We ran HSE03 on the (100) surface plane of yttrium nickel germanide YNiGe2 [Cmcm] (4.0 Å thick layer) and found that its density of states within about 0.2 eV of the Fermi level is 0.534 states/eV per atom.

When the (010) surface plane of Mg-La-Pt compound Mg2LaPt [Cmcm] (5.2 Å thick layer) is calculated with DFT-HSE06 (remark: doubtful), the density of states within about 0.2 eV of the Fermi level is 0.581 states/eV per atom.

We ran DFT (LDA) on the (110) surface of Zr2NbAg [P4/mmm] (9.6 Å film) (remark: doubtful) and found that its density of states within about 0.2 eV of the Fermi level is 1.288 states/eV per atom.

We ran DFT-PBEsol on the Mn-Ru-Sn compound MnRu2Sn [Fm-3m] (remark: not the ground state) and found that its density of states within about 0.2 eV of the Fermi level is 0.748 states/eV per atom, its mean Fermi velocity is 2.753 10⁵ m/s, its spin polarisation near the Fermi level is 90.36 % and its largest spin moment on one atom is 3.119 μB. In the lab, MnRu2Sn (Fm-3m) shows an ordered moment of 3.4 μB (for Mn, 15 K, neutron powder diffraction).

We ran WC on the (10-10) surface plane of Sc-Pt-Sn compound Sc3Pt2Sn3 [P-62m] (19.3 Å thick layer) and found that its density of states within about 0.2 eV of the Fermi level is 0.505 states/eV per atom.

When the (010) surface plane of lanthanum ruthenium silicide LaRuSi2 [P2_1/m] (6.1 Å thick layer) is calculated with vdW-DF2, the density of states within about 0.2 eV of the Fermi level is 0.637 states/eV per atom.

We ran r2SCAN+SOC on the (110) surface plane of Pd-Ag-Sn compound Pd2AgSn [Fm-3m] (6.8 Å thick layer) and found that its density of states within about 0.2 eV of the Fermi level is 0.463 states/eV per atom.

When the (001) surface plane of Mg-In-Ga compound MgIn4Ga4 [I4/mmm] (4.7 Å thick layer) is calculated with GAM (remark: doubtful), the density of states within about 0.2 eV of the Fermi level is 0.360 states/eV per atom.

We ran DFT-HSE06 on the (001) surface plane of Sc-Ru-Co compound Sc6Ru5Co [Immm] (6.7 Å thick layer) and found that its density of states within about 0.2 eV of the Fermi level is 0.710 states/eV per atom.

When the (11-20) surface plane of cesium platinum fluoride CsPtF6 [R-3m] (12.0 Å thick layer) is calculated with r2SCAN+SOC, the density of states within about 0.2 eV of the Fermi level is 0.701 states/eV per atom.

We ran DFT (LDA) on the (110) surface of Fe3Ni7 [C2/m] (13.4 Å film) and found that its density of states within about 0.2 eV of the Fermi level is 0.982 states/eV per atom, its spin polarisation near the Fermi level is -62.96 % and its largest spin moment on one atom is 3.081 μB.

We ran BEEF-vdW on the (110) surface of HfCu2In [Fm-3m] (8.9 Å film) and found that its density of states within about 0.2 eV of the Fermi level is 0.474 states/eV per atom.

We ran HISS on the (110) surface plane of fcc Zr (14.2 Å thick layer) and found that its density of states within about 0.2 eV of the Fermi level is 0.929 states/eV per atom.

We ran r2SCAN+SOC on the (10-10) surface of La2Zn6Ge3 [P-62m] (13.2 Å film) and found that its density of states within about 0.2 eV of the Fermi level is 0.342 states/eV per atom.

We ran SG4 on the (100) surface plane of Nb-V-Pd compound Nb6VPd [I4/mmm] (9.1 Å thick layer) and found that its density of states within about 0.2 eV of the Fermi level is 1.114 states/eV per atom.

We ran DFT-r2SCAN on the (11-20) surface of HfTaVC2 [R3m] (9.3 Å film) and found that its density of states within about 0.2 eV of the Fermi level is 0.447 states/eV per atom.

When the (100) surface plane of SrPdCuAsSb [P4/nmm] (4.5 Å thick layer) is calculated with DFT-PBEsol (remark: doubtful), the density of states within about 0.2 eV of the Fermi level is 0.436 states/eV per atom.

We ran DFT-r2SCAN on the (10-10) surface of Ca3PdIn3Ge2 [P-62m] (12.6 Å film) and found that its density of states within about 0.2 eV of the Fermi level is 0.485 states/eV per atom.

We ran HISS on the (100) surface plane of yttrium bismuth selenide Y5Bi4Se [I4/m] (14.5 Å thick layer) and found that its density of states within about 0.2 eV of the Fermi level is 0.205 states/eV per atom.

When the La-Y-Ag compound LaYAg2 [P4/mmm] is calculated with DFT-PBEsol, the density of states within about 0.2 eV of the Fermi level is 0.902 states/eV per atom and the mean Fermi velocity is 3.894 10⁵ m/s.

We ran DFT-PBEsol on the Mg-Nb-Pd compound Mg4NbPd5 [P4/mmm] and found that its density of states within about 0.2 eV of the Fermi level is 0.392 states/eV per atom.

When the (100) surface plane of W-Ag compound W6Ag [C2/m] (9.4 Å thick layer) is calculated with DFT-PBEsol, the density of states within about 0.2 eV of the Fermi level is 0.751 states/eV per atom.

When the (001) surface plane of Sr-Cu-Sn compound Sr3Cu2Sn4 [C2/m] (9.1 Å thick layer) is calculated with DFT-PBEsol, the density of states within about 0.2 eV of the Fermi level is 0.377 states/eV per atom.

We ran HISS on a slab model of the (100) surface of Sc-Au-Zn compound Sc2Au2Zn3 (thickness ≈ 9 Å, indices referred to the ordered cell) and found that its density of states within about 0.2 eV of the Fermi level is 0.429 states/eV per atom.